Simulation summary

Crystal & Symmetry & System & Functional & Remark & Result & experimental value \\
\hline
CaSc3Rh8Ga4 & Pm-3m & (321) surface & r2SCAN meta-GGA & - & surface energy 1.82 J/m² & - \\
ordered Hf$_{0.5}$Zr$_{0.5}$I$_4$ & P-1 & - & r2SCAN meta-GGA & - & magnetic moment 0.00 μB per atom & - \\
Ba$_3$Ti$_3$O$_6$(BO$_3$)$_2$ & P-62m & - & HSE06 hybrid DFT & - & formation energy -3.07 eV per atom & - \\
bismuth disulfide (BiS$_2$) & C2/m & (001)-oriented surface & r2SCAN+rVV10 & - & surface energy 0.31 J/m² & - \\
PbZn$_7$Al$_{16}$O$_{32}$ & P-43m & - & r2SCAN meta-GGA & - & bulk modulus 205 GPa & - \\
tantalum pentoxide (Ta$_2$O$_5$) & P4$_2$/mmc & - & r2SCAN meta-GGA & - & volume 13.8 Å³ per atom & Ta2O5 (Pmmm): volume 12.73 Å³/atom (diffraction) \\
Li$_3$Cu(C$_6$H$_4$O$_3$N)$_4$·4H$_2$O & P1 & - & r2SCAN+D4 & - & density 1.69 g/cm³; energy above competing phases 279 meV/atom & - \\
NaU2Hf4P7 & P-6m2 & - & r2SCAN meta-GGA & - & energy above competing phases 19 meV/atom; states at Fermi level 0.37 per eV per atom & - \\
MnAlSi & I4mm & - & r2SCAN meta-GGA & - & shear modulus 154 GPa; Young's modulus 363 GPa & - \\
Sc6Al4N3 & P4/mmm & - & r2SCAN meta-GGA & the magnetic order is undecided & magnetic moment 0.04 μB per atom & - \\
La$_4$YON$_4$ & R-3m & - & r2SCAN+rVV10 & - & volume 17.3 Å³ per atom & - \\
RbWO$_3$ & Pm-3m & - & r2SCAN meta-GGA & - & shear modulus 143 GPa; Young's modulus 354 GPa & - \\
(121)-oriented Pr$_3$Cu$_4$Sn$_4$ surface & Immm & - & r2SCAN meta-GGA & - & work function 3.73 eV & - \\
K2(NO2)(NO3) & P-1 & - & r2SCAN meta-GGA & - & bulk modulus 18 GPa & - \\
W$_4$Al & I4/m & - & a learned potential & - & cost of the cheapest exchange of two atoms by a learned potential, in cells that it relaxed and DFT didn't 0.33 eV; height of the lowest other order in the smallest cells, or in any if it lies clearly below the crystal, by a learned potential, in cells that it relaxed and DFT didn't -29 meV per atom & - \\
Hf$_2$N$_2$Po & P-4m2 & - & r2SCAN meta-GGA & - & bulk modulus 115 GPa & - \\
KBa$_2$IrO$_6$ & P2$_1$/c & - & r2SCAN+rVV10 & - & magnetic moment 0.00 μB per atom & - \\
W$_5$Al$_8$ & I4/m & - & r2SCAN meta-GGA & - & density 9.45 g/cm³; energy above competing phases 194 meV/atom; cohesive energy 5.25 eV/atom; states at Fermi level 0.47 per eV per atom & - \\
TlScSiSeS$_3$ & P2$_1$ & - & r2SCAN meta-GGA & - & bulk modulus 31 GPa & - \\
Ti$_4$V$_2$NiPd & Pmmm & neutral Ti vacancy defect, Ti-rich & r2SCAN meta-GGA & - & formation energy 1.67 eV & - \\
Nb$_{11}$WB$_{12}$ & Imm2 & O interstitial & r2SCAN meta-GGA & - & binding energy of one added O atom 0.38 eV; volume that one added O atom takes up 10.0 Å³; change of the cell's net moment with one O atom added 0.00 μB & - \\
Zn$_7$Ge(SH)$_8$Cl$_8$ & P1 & - & r2SCAN meta-GGA & - & formation energy -0.77 eV per atom & - \\
FePt$_8$ & I4/mmm & neutral Fe vacancy defect & r2SCAN meta-GGA & - & change of the net moment by a vacancy -6.48 μB & - \\
MgCdAs4 & Pc & - & r2SCAN meta-GGA & - & binding energy of a hydrogen-like donor 66.9 meV; orbital radius of a hydrogen-like donor 9.8 Å; static permittivity that screens a point charge 10.8 & - \\